SevenNet-0 (machine-learned potential) predicts that RuCo<sub>2</sub>PtSi<sub>4</sub> [R-3m, #166] (remark: doubtful: it relaxed to a cell whose proportions differ from the given one's by over 8%) has a bulk modulus of 190 GPa. Tersoff (force field) gives hexagonal-diamond Ge (initial structure: lonsdaleite) a bulk modulus of 76 GPa. As measured, Ge (4-coordinated, Fd-3m) has a bulk modulus of 75 GPa. SevenNet-l3i5+D3(BJ) (machine-learned potential) gives Y6ScInN8 [C2/m] a bulk modulus of 169 GPa. r2SCAN meta-GGA gives Li<sub>2</sub>VNbO<sub>6</sub> [R-3, #148] a bulk modulus of 156 GPa. DFT (PBE) predicts that KTe2O6 [Fd-3m] has a bulk modulus of 99 GPa. DFT (PBEsol) gives face-centered cubic Rh a bulk modulus of 296 GPa. In the lab, it shows a bulk modulus of 267 GPa (polycrystal, 298 K). PET-OMAD-S (machine-learned potential) gives HfNb<sub>3</sub>Si<sub>2</sub>C<sub>6</sub> [P3m1, #156] a bulk modulus of 189 GPa. MACE-MPA-0 (machine-learned potential) gives RuIr<sub>3</sub>GeSi<sub>3</sub> [R3, #146] a bulk modulus of 297 GPa. MACE-MPA-0 (machine-learned potential) gives Lu<sub>2</sub>CoIn<sub>3</sub> [P6<sub>3</sub>/mmc, #194] a bulk modulus of 77 GPa. MACE-MPA-0 (machine-learned potential) predicts that Pb<sub>3</sub>SSe<sub>2</sub> [P-3m1, #164] has a bulk modulus of 45 GPa. r2SCAN meta-GGA predicts that Sn<sub>3</sub>CO<sub>8</sub> [C2, #5] has a bulk modulus of 128 GPa. PET-OMat-S (machine-learned potential) gives VRu<sub>2</sub>IrO<sub>8</sub> [Cmm2, #35] a bulk modulus of 229 GPa. MACE-MPA-0 (machine-learned potential) gives ScCu<sub>2</sub>GaO<sub>4</sub> [C2/m, #12] a bulk modulus of 137 GPa. PET-OMAD-S (machine-learned potential) predicts that zinc-blende Si<sub>0.5</sub>Ge<sub>0.5</sub> has a bulk modulus of 77 GPa. SevenNet-l3i5+D3(BJ) (machine-learned potential) gives GaAlAsSb [R3m, #160] a bulk modulus of 63 GPa. r2SCAN meta-GGA gives TiAl<sub>3</sub> [Pm-3m, #221] (cell parameters taken from HfAl<sub>3</sub>) a bulk modulus of 84 GPa. In the lab, unstrained TiAl3 (I4/mmm) shows a bulk modulus of 97 GPa (ultrasonic pulse echo). PET-MAD-S 1.6 (machine-learned potential) gives Tl2CdTiTe4 [I-42m] a bulk modulus of 23 GPa. MACE-MPA-0 (machine-learned potential) predicts that K2MnPI [Ima2] (remark: not the ground state) has a bulk modulus of 18 GPa. SevenNet-l3i5 (machine-learned potential) predicts that Ca<sub>2</sub>Nb<sub>2</sub>O<sub>7</sub> [Cmc2<sub>1</sub>, #36] has a bulk modulus of 100 GPa. MACE-MPA-0 (machine-learned potential) gives PbSiO<sub>3</sub> [Pm-3m, #221] a bulk modulus of 148 GPa. Experiment gives PbSiO3 (P2/c) a bulk modulus of 52 GPa (synchrotron X-ray diffraction in a diamond anvil cell with helium). PET-OMat-S (machine-learned potential) predicts that ZnNi<sub>3</sub>O<sub>4</sub> [R-3m, #166] has a bulk modulus of 192 GPa. DFT (PBEsol) gives LiMgBi [P4/nmm, #129] a bulk modulus of 37 GPa. DFT-LDA gives Ti [Fm-3m, #225] a bulk modulus of 122 GPa. When Ti (α (hcp), P63/mmc) is measured, the bulk modulus is 107.3 GPa (298 K, derived from measured elastic constants). SevenNet-l3i5 (machine-learned potential) gives NbSe<sub>2</sub>F [P2<sub>1</sub>2<sub>1</sub>2<sub>1</sub>, #19] a bulk modulus of 9 GPa.